{"compound": "ordered AlP0.25As0.5Sb0.25", "space_group": "Pm", "system": "under uniaxial strain of +0.8% in the [001] direction", "method": "GFN1-xTB (tight binding)", "E_strain [meV per atom]": 0.336, "uniaxial tensile stress (negative in compression) [GPa]": 0.601}
{"compound": "cesium mercury bismuth chloride (Cs2HgBiCl6)", "space_group": "P4/mmm", "method": "MACE-MPA-0 (machine-learned potential)", "c44 [GPa]": 3.84, "Poisson's ratio (Voigt–Reuss–Hill average)": 0.334, "polycrystalline longitudinal elastic wave velocity v_l [km/s]": 2.800, "transverse elastic wave velocity in the polycrystal [km/s]": 1.398, "Debye temperature Θ_D from the average sound velocity [K]": 141.5}
{"compound": "lanthanum nickel phosphide (LaNi2P2)", "space_group": "I4/mmm", "system": "under uniaxial strain of +2% in the [110] direction", "method": "DFT-PBE", "unit-cell edge length a [angstrom]": 4.040, "lattice parameter c [angstrom]": 9.575, "mass density [g cm⁻³]": 6.766, "average nearest-neighbor distance [angstrom]": 2.473, "shortest bond length from La to its first coordination sphere [angstrom]": 3.087, "distance from La to its farthest first-shell neighbor [angstrom]": 3.152, "measured": "unstrained LaNi2P2 (I4/mmm): a = 4.007, c = 9.632 Å (295 K, X-ray diffraction)"}
{"compound": "intermetallic MnNi", "space_group": "Amm2", "system": "uniaxial [010] strain of +3%, laterally clamped", "method": "DFT-r2SCAN", "magnetization M [μ_B/atom]": 0.00}